DFT results

At the MACE-MPA-0 (a learned potential that was trained on PBE), at its own relaxed structure and not DFT's level, AlAu2Hf in Fm-3m, No. 225 shows a mean atomic volume of 18.0 A^3/atom.
Experiment gives B3Ni4 (Pnma) a volume of 8.36 Å³/atom (diffraction). At the HSE06 hybrid DFT level, o-B3Ni4 shows a mean atomic volume of 8.2 A^3/atom.
Experiment gives CeAl2 (Fd-3m) a volume of 21.74 Å³/atom (diffraction). According to revTPSS, CeAl2 in Fd-3m has a mean atomic volume of 20.5 A^3/atom.
Experimentally, MnNi2Sn (Fm-3m) has a volume of 13.91 Å³/atom (diffraction). At the BEEF-vdW level, Heusler MnNi2Sn shows a mean atomic volume of 14.2 A^3/atom.